arsenopyrite-type cobalt diantimonide / r2SCAN meta-GGA / average volume per atom 20.1 Å³/atom
TaWMo in #107 / r2SCAN meta-GGA / average volume per atom 16.4 Å³/atom
Ni2Rh3O8 in #12 / r2SCAN+U / average volume per atom 10.9 Å³/atom
Sc2IrPt in Fm-3m / r2SCAN meta-GGA / average volume per atom 17.1 Å³/atom
PrMgPt in #189 / r2SCAN meta-GGA / average volume per atom 23.0 Å³/atom; vs experimental value: volume 22.48 Å³/atom (diffraction)
TlCrHfSe4 in #10 / r2SCAN+rVV10 / average volume per atom 27.1 Å³/atom
V6CrMn2 in #12 / r2SCAN meta-GGA / average volume per atom 12.8 Å³/atom
Ca3MgZn4 in #123 / r2SCAN meta-GGA / average volume per atom 22.6 Å³/atom